Computed values

compound	space group	system	method	remark	result	experiment
tin selenide (SnSe)	F4̄3m	-	MACE-MPA-0 (machine-learned potential)	-	energy relative to the I4/mmm phase 220.5 meV per atom	-
fergusonite lutetium tantalate	C2/c	-1% (100) biaxial strain	PBEsol	-	V/N 11.6 Å³/atom	unstrained LuTaO4 (P2/c): volume 11.92 Å³/atom (diffraction)
VMoMnGe	F4̄3m	-	SOGGA	not the ground state	magnetization M 0.17 Bohr magnetons per atom	-
TiPtAg₂	P2₁/m	-	r²SCAN+rVV10	-	heat of formation -0.35 eV atom⁻¹	-
WRu2Pt	Amm2	-1% biaxial strain in the (001) plane	PBEsol	-	electronic DOS in a window of about ±0.2 eV centered on the Fermi energy 0.761 states/eV per atom; elastic strain energy 4.591 meV per atom; mean in-plane stress σ∥ (positive = tensile) -5.168 GPa	-
strontium thioaluminate (SrAl₂S₄)	I422	-	PBEsol	-	second-order elastic constant C33 126.7 GPa; second-order elastic constant C44 25.24 GPa; Poisson's ratio νH in the Hill approximation 0.241; isotropic aggregate VP 5.105 km s⁻¹; transverse sound velocity vt of the polycrystalline aggregate 2.983 km s⁻¹; elastic Debye temperature θD 347.4 K	-
C-type lutetium pyrosilicate	-	applied [001]–[010] shear of +2.25%	r²SCAN+rVV10+SOC	-	reciprocal of the direction-averaged inverse hole effective mass 3.077 m_e; elastic strain energy 1.534 meV per atom; shear stress τ 1.759 GPa	-
La₂Se₂HF	P6̄m2	-	BLYP	-	wavenumber of the lowest-lying optical phonon at the Brillouin zone centre (negative if imaginary) 74.06 cm⁻¹	-
ZrFe2In	P4/mmm	-	LDA	-	computed band gap 0.00 eV	-
ordered Zr₀.₇₅Hf₀.₂₅O₂	Pmm2	applied [100]–[010] shear of +4.5%	PET-OMat-S+D3(BJ) (machine-learned potential)	-	elastic strain energy 11.75 meV per atom; shear stress τ 7.394 GPa	-
CuAlSSe	Cc	67% unlike-species pairs, P1 ordering	HSE06	-	E − E(I212121 ordering) -3.486 meV per atom	-
Mg2Hg2Zn3CuS8	Pm	-	r2SCAN	-	electronic DOS in a window of about ±0.4 eV centered on the Fermi energy 0.300 states/eV per atom	-
Cu₄CdHgSn₂Te₈	Amm2	at 2 gigapascals	HSE06	-	computed smallest direct gap 0.484 eV	-
Zr3Pt4As4	I-42m	-	PBEsol	-	B0 128 GPa	-
FeCo₂Ge	P4/mmm	+1.6% (001) biaxial strain, out-of-plane dimension fixed	MACE-MPA-0 (machine-learned potential)	-	elastic strain energy 7.396 meV per atom; mean in-plane stress σ∥ (positive = tensile) 6.052 GPa	-
Ba₂LiAg₃In₄	P4̄m2	-	r2SCAN	-	electronic DOS in a window of about ±0.2 eV centered on the Fermi energy 0.692 states/eV per atom	-